the study of a defect (r²SCAN+rVV10, against HSE06's band edges) run on ordered Mg0.5Zn0.5Se (Pmn21), Bi-on-Se substitution (Bi(Se)) finished: energy of formation of the defect with the Fermi energy at the gap centre, in the growth limit that favours it = 1.82 eV, defect formation energy E_f (most stable site, EF at mid-gap, growth conditions favoring the defect) = 1.82 eV
r2SCAN run on Hf6Zr3N (Cmc21), (221) surface plane finished: surface energy γ = 2.08 J/m^2
r2SCAN run on NaBa3SbO6 (R-3c), (01-12) surface plane finished: surface energy γ = 0.96 J/m^2
r²SCAN+rVV10 run on Fe2(CH4N2S)2(NO)4(S2O3) (P-1) finished: volume = 12.3 A^3/atom [expt.: volume = 12.80 Å³/atom (100 K, diffraction)]